Calculated properties

Mg₂SiSe₄ (I4̄2m, No. 121) / PET-OMat-S (machine-learned potential) / incompressibility: 28 GPa
NiP2 (Pnnm) / PBEsol / average volume per atom: 13.4 Å³ per atom; vs experiment: NiP2 (C2/c): volume = 14.50 Å³/atom (diffraction)